Computed values

| crystal | symmetry | case | theory | remark | result | observed |
|---|---|---|---|---|---|---|
| TiSiO4 (titanium orthosilicate) | P21/c, No. 14 | (010)-oriented surface, 8.8 Å film | DFT (PBEsol) | - | electron affinity (EA) 5.5 eV | - |
| Fe2Zr3Si4 | C2/m | - | DFT (PBEsol) | without LO-TO splitting | highest optical phonon frequency at Γ 472 cm^-1 | - |
| (10-10)-oriented ordered Ba0.5Sr0.5 surface | P-3m1, No. 164 | 14.7 Å film | r2SCAN+SOC | - | surface energy σ 0.4 J m⁻² | - |
| Ca2LaZn3 | P4/mmm | (101) surface, 10.3 Å film | BEEF-vdW | - | DOS within ~0.2 eV of EF 0.931 states/eV per atom | - |
| IrY2Si | Amm2, No. 38 | - | DFT (PBEsol) | - | lowest ω_opt(Γ) (< 0 if imaginary) 91.93 cm^-1 | - |
| Pt3Ag | R-3m | (11-20) surface, 5.5 Å film | hybrid DFT (HSE06) | - | calculated energy band gap 0.0 eV | - |
| BaCuBSe3 | C2/m | (100) surface, 15.4 Å film | rev-vdW-DF2 | doubtful: the cells may differ in a second way, such as a distortion that only some of them made, so their differences needn't come from the stated change | calculated minimum direct band gap 0.421 eV | - |
| (001)-oriented Co4SrGe6 surface | I-42m, No. 121 | 4.3 Å film | DFT (PBEsol) | - | surface energy σ 1.6 J m⁻² | - |
| Al16Ir7Ti6 | Fm-3m, No. 225 | - | DFT (PBEsol) | - | E_f -0.8 eV/atom | - |
| RhCuCa3O6 | C2/c, No. 15 | - | vdW-DF2 | doubtful: the run may have ended in a false, metastable or unconverged electronic or spin state | max. atomic spin moment ms 0.000 Bohr magnetons | - |
| GaY2Te | R-3m, No. 166 | Lu_Y, 1 in 14 | PET-OMat-S (machine-learned potential) | - | ΔE_sub 0.3 eV | - |
| CoMnTi4 | P2/m, No. 10 | - | DFT (PBEsol) | - | DOS within ~0.4 eV of EF 1.252 states/eV per atom | - |
| MoLi2OF5 | Cm, No. 8 | Cu_i^{0}, 27-atom cell | DFT (r2SCAN) | - | total magnetic moment per cell 4 Bohr magnetons; max. atomic spin moment ms 1.031 Bohr magnetons | - |
| CaPdAu | C2/m | Cu substituting for Au, 1 in 12 | PET-OMat-S (machine-learned potential) | - | ΔE_sub 0.6 eV | - |
| CoIr2Pt3 | Cmmm, No. 65 | - | DFT (PBEsol) | - | atomic volume 14 Å3/atom | - |
| chalcopyrite magnesium silicon arsenide | - | Au_Mg, 1 in 16 | hybrid DFT (HSE06) | - | calculated largest eigenvalue gap in the neighborhood of the Fermi level 0.983 eV; total magnetic moment per cell 1 Bohr magnetons; max. atomic spin moment ms 0.159 Bohr magnetons | undoped MgSiAs2 (I-42d): band gap = 1.83 eV |